Benchmark for BaSnGe3O9 (P-6c2)

### Highest zone-center phonon (calculated without LO-TO splitting)
| source | value | notes |
|---|---|---|
| r2SCAN | 916 cm⁻¹ | calculated |
| r2SCANh | 935 cm⁻¹ | calculated |
| lab | 904 cm⁻¹ | powder, Raman |

### Volume
| source | value | notes |
|---|---|---|
| r2SCAN+rVV10 | 15.14 Å³/atom | calculated |
| MACE-MPA-0 (machine-learned potential) | 15.82 Å³/atom | calculated |
| r2SCANh | 15.18 Å³/atom | calculated |
| r2SCAN | 15.29 Å³/atom | calculated |
| PBEsol | 15.32 Å³/atom | calculated |
| PET-MAD-S 1.6 (machine-learned potential) | 15.28 Å³/atom | calculated |
| rigid-ion Morse (force field) | 16.05 Å³/atom | calculated |
| lab | 15.04 Å³/atom | diffraction |

### Lattice constant c
| source | value | notes |
|---|---|---|
| PBEsol | 10.33 Å | calculated |
| lab | 10.233 Å | diffraction |

### Lattice constant a
| source | value | notes |
|---|---|---|
| PBEsol | 6.925 Å | calculated |
| lab | 6.894 Å | diffraction |

### Static dielectric constant
| source | value | notes |
|---|---|---|
| r2SCANh | 8.6 | calculated |
| r2SCAN | 8.8 | calculated |
| lab | 8.53 | powder, microwave measurement at 14.41 GHz |